{"compound": "SbBiSeTe₂", "system": "two-dimensional (2D) nanosheet", "method": "LDA", "computed smallest direct gap [eV]": 1.025}
{"compound": "CdAlGaS₄", "space_group": "I4̄", "system": "1/1 superlattice", "method": "GGA-PBE", "computed bandgap energy [eV]": 2.35}
{"compound": "KTlPb2I6", "space_group": "C2/m", "system": "2 + 2 superlattice", "method": "r²SCAN", "V/N [Å³/atom]": 42.6}
{"compound": "WSiGe", "space_group": "Cmmm", "system": "1/1 superlattice", "method": "r2SCAN+D3(BJ)", "computed bandgap energy [eV]": 0.00}
{"compound": "rhombohedral LiNbO₃", "space_group": "R3c", "method": "GGA-PBEsol", "remark": "doubtful", "computed bandgap energy [eV]": 3.51, "experimental value": "band gap = 4.2 eV (trigonal, single crystal)"}
{"compound": "NbNi₃", "space_group": "Pmmn", "method": "GGA-PBE", "a [angstrom]": 4.253, "cell parameter along the b axis [angstrom]": 5.112, "c lattice constant [angstrom]": 4.551, "crystal density [g cm⁻³]": 9.027, "average nearest-neighbour interatomic distance [angstrom]": 2.533, "avg. distance from Nb to its 12 NNs [angstrom]": 2.607, "experimental value": "a = 4.25, b = 5.11, c = 4.54 Å (diffraction, on the paper's own axes)"}
{"compound": "CsCl-type CsBr", "space_group": "Pm-3m", "method": "r²SCAN", "remark": "doubtful", "harmonic mean of the directional hole effective masses [m_e]": 1.237}
{"compound": "InS", "system": "two-dimensional (2D) nanosheet, bilayer, 0° twist, S atop In", "method": "HSE06@PBE", "conduction band minimum below the vacuum level [eV]": 4.43}
{"compound": "PdBrCl", "space_group": "R3̄m", "system": "2/2 superlattice", "method": "rev-vdW-DF2", "remark": "doubtful", "DOS within ~0.4 eV of E_F [states/eV per atom]": 1.434}
{"compound": "HfZrCN", "space_group": "P6̄m2", "system": "2/2 superlattice", "method": "r²SCAN", "remark": "doubtful: it includes the strain energy of another functional's geometry", "formation energy from the elements [eV atom⁻¹]": -1.42}
{"compound": "alpha-GeTe", "method": "GGA-PBEsol", "V/N [Å³/atom]": 26.2, "experimental value": "GeTe (Fm-3m): volume = 26.81 Å³/atom (diffraction)"}
{"compound": "BiSb", "space_group": "P2₁/m", "system": "4/4 superlattice", "method": "GGA-PBE", "crystal density [g cm⁻³]": 7.956, "average nearest-neighbour interatomic distance [angstrom]": 2.999, "a [angstrom]": 11.10, "cell parameter along the b axis [angstrom]": 4.483, "c lattice constant [angstrom]": 11.90, "β (conventional cell) [deg]": 111.2, "experimental value": "BiSb (R-3m): density = 8.392 g/cm³ (284.15 K, specific gravity of Bi-Sb alloy)"}
{"compound": "K₂PtSe₂", "space_group": "Immm", "method": "GGA-PBEsol", "remark": "doubtful", "harmonic mean of the directional hole effective masses [m_e]": 1.578}
{"compound": "tulameenite (FePt₂Cu)", "method": "GGA-PBE", "remark": "not the ground state", "crystal density [g cm⁻³]": 15.07, "average nearest-neighbour interatomic distance [angstrom]": 2.669, "a [angstrom]": 3.960, "c lattice constant [angstrom]": 3.579, "avg. distance from Cu to its 12 NNs [angstrom]": 2.713, "experimental value": "density = 14.9 g/cm³ (tulameenite), a = 3.891, c = 3.577 Å (X-ray diffraction)"}
{"compound": "InAlPSb", "space_group": "P3m1", "method": "MACE-MPA-0 (machine-learned potential)", "formation energy from the elements [eV atom⁻¹]": -0.16}
{"compound": "MnSO₄", "space_group": "Cmcm", "method": "GGA-PBE", "magnetic moment per atom [Bohr magnetons per atom]": 0.83}
{"compound": "Al₃PSbAs", "space_group": "Pmm2", "system": "1/1 superlattice", "method": "GGA-PBEsol", "crystal density [g cm⁻³]": 3.573, "average nearest-neighbour interatomic distance [angstrom]": 2.439, "a [angstrom]": 4.076, "cell parameter along the b axis [angstrom]": 12.24, "c lattice constant [angstrom]": 5.748, "avg. distance from As to its 4 NNs [angstrom]": 2.484}
{"compound": "GeBiSbTe₄", "system": "two-dimensional (2D) nanosheet, bilayer, parallel stacking, Te over Te", "method": "LDA", "remark": "doubtful", "E_vac − E_F [eV]": 5.41}
{"compound": "MgZnSi₂S₆", "space_group": "P1", "system": "2/2 superlattice", "method": "GGA-PBE", "remark": "doubtful", "CBM effective mass [m_e]": 0.70}
{"compound": "MoSSe", "system": "two-dimensional (2D) nanosheet, 2L, θ = 180°, S atop Mo", "method": "PBE+D3(BJ)", "remark": "doubtful", "ionization potential [eV]": 4.46}
{"compound": "Co₂Cu₂AlGaAs₂", "space_group": "Pm", "system": "1/1 superlattice", "method": "GGA-PBEsol", "DOS within ~0.4 eV of E_F [states/eV per atom]": 0.453}
{"compound": "Pd₄SiGe₃", "space_group": "Pm", "method": "r²SCAN", "crystal density [g cm⁻³]": 8.815, "average nearest-neighbour interatomic distance [angstrom]": 2.476, "a [angstrom]": 5.709, "cell parameter along the b axis [angstrom]": 3.551, "c lattice constant [angstrom]": 6.240, "β (conventional cell) [deg]": 90.06}
{"compound": "BiSbSe₃", "system": "two-dimensional (2D) nanosheet", "method": "PBE+D3(BJ)", "a [angstrom]": 4.063, "average nearest-neighbour interatomic distance [angstrom]": 2.859, "out-of-plane distance between the outermost atoms [angstrom]": 6.972}
{"compound": "Hf₂TaNbC₂N₂", "space_group": "R3m", "system": "2/2 superlattice", "method": "GGA-PBE", "V/N [Å³/atom]": 11.5}
{"compound": "Ti4Al2BiSb", "space_group": "Pmmm", "system": "1 + 1 superlattice", "method": "PET-OMat-S (machine-learned potential)", "V/N [Å³/atom]": 18.5}
{"compound": "FeCoB₂", "space_group": "Pmn2₁", "method": "TPSS", "DOS within ~0.4 eV of E_F [states/eV per atom]": 0.623, "spin polarization near E_F [%]": -47.19, "maximum atom-resolved spin moment [Bohr magnetons]": 1.328}
{"compound": "SiSSe", "system": "two-dimensional (2D) nanosheet, 2L, θ = 180°, Se atop Si", "method": "PBE+D3(BJ)", "remark": "doubtful", "ionization potential [eV]": 5.87}
{"compound": "HfZrH₄", "space_group": "R3̄m", "method": "r2SCAN+SOC", "remark": "doubtful: it includes the strain energy of another functional's geometry", "formation energy from the elements [eV atom⁻¹]": -0.58}
{"compound": "MnCoPt₃Ni₃", "space_group": "Pmm2", "system": "1/1 superlattice", "method": "WC", "DOS within ~0.4 eV of E_F [states/eV per atom]": 1.192, "spin polarization near E_F [%]": -32.00, "maximum atom-resolved spin moment [Bohr magnetons]": 3.325}
{"compound": "Al₃Ga₃P₂As₄", "space_group": "P4̄m2", "system": "1/1 superlattice", "method": "MACE-MPA-0 (machine-learned potential)", "V/N [Å³/atom]": 22.6}
{"compound": "Fe₂NiB₃", "space_group": "Cmcm", "method": "GGA-PBE", "formation energy from the elements [eV atom⁻¹]": -0.34}
{"compound": "WSeTe", "system": "two-dimensional (2D) nanosheet", "method": "LDA", "remark": "doubtful", "ionization potential [eV]": 4.71}